First-principles data

Calculations on GeCl4 in P21/c with r²SCAN+D4 yield a formation energy of -1.14 eV per atom.

As measured, FeVO4 (phase not stated) has a density of 3.65 g/cm³ (crystalline phase). With r²SCAN+U+rVV10, we obtain for iron orthovanadate-II a density of 4.02 g/cm³ and an energy above competing phases of -17 meV/atom.

With DD-r²SCANH with spin-orbit coupling, we obtain for LiYS2 in R-3m, rhombohedral a computed band gap of 3.41 eV.

Calculations on RbCrF3 in I4/mcm, tetragonal with PBE yield a volume of 16.4 Å³ per atom.

With r²SCAN+U, we obtain for LiMnFeF6 in P2_1, monoclinic a volume of 11.9 Å³ per atom.

With r²SCAN+U, we obtain for CrO (chromous oxide) in C2, monoclinic a net magnetic moment of 0.00 μB per atom.

With PBE, we obtain for MnCo in P4/mmm, tetragonal a net magnetic moment of 0.00 μB per atom.

Calculations on Pd3Zn4 in I4/mmm, tetragonal with r²SCAN yield a formation energy of -0.51 eV per atom.

With PBEsol, we obtain for A15 V3Co a volume of 12.1 Å³ per atom.

With r²SCAN+rVV10, we obtain for NiIBr in I4/m, tetragonal a net magnetic moment of 0.00 μB per atom.

Calculations on YNb4N5 in R-3m, rhombohedral with r²SCAN yield a volume of 11.2 Å³ per atom.

With PBE, we obtain for Rb2MnVCl6 in Fm-3m a net magnetic moment of 0.20 μB per atom.

Calculations on K2CoF6 in Fm-3m, cubic with r²SCAN+U yield a density of 3.08 g/cm³.

With HSE06, we obtain for CsBaInTe3 in Cmcm, orthorhombic a computed band gap of 1.51 eV.

Calculations on Ta3Ni5 in P4/mmm, tetragonal with PBE yield a largest atomic moment of 0.20 μB, a magnetisation of 0.04 T, a size of the spin polarisation at Fermi level of 8 % and a lead of parallel spins over the best other order of 0.0 meV per magnetic atom.

With r²SCAN, we obtain for Zr4Ru7Ge6 in Im-3m, cubic a formation energy of -0.68 eV per atom.

As measured, TeO2 (alpha-TeO2 (paratellurite), P41212) has a smallest direct gap of 3.79 eV (powder, diffuse reflectance spectroscopy). As measured, TeO2 (paratellurite, P41212) has a density of 6 g/cm³ (293 K). As measured, TeO2 (α, P41212) has an optical gap of 3.75 eV. With HSE06, we obtain for TeO2 (tellurium(IV) oxide) in P4_2/mbc, tetragonal a computed least direct gap of 4.90 eV, a computed band gap with spin-orbit coupling of 4.83 eV, a density of 5.22 g/cm³ and an energy above competing phases of 53 meV/atom.

With r²SCAN, we obtain for SrLaZn2 in Fm-3m, cubic a net magnetic moment of 0.00 μB per atom.

Calculations on Li4As2Se3 in P2/c, monoclinic with HSE06 yield a computed least direct gap of 2.40 eV.

With r²SCAN, we obtain for YbCoGa5 in P4/mmm a formation energy of -0.42 eV per atom.

Calculations on Ac2BiAs in R-3m, rhombohedral with HSE06 yield a computed band gap of 0.00 eV.

Calculations on NH4Sn2I5 in I222, orthorhombic with HSE06 yield a computed band gap of 1.05 eV.

Calculations on RbTiTe2 in R3m with r²SCAN+rVV10 yield a volume of 30.4 Å³ per atom.

Calculations on TlInI2 in Amm2, orthorhombic with HSE06 yield a computed band gap of 1.97 eV.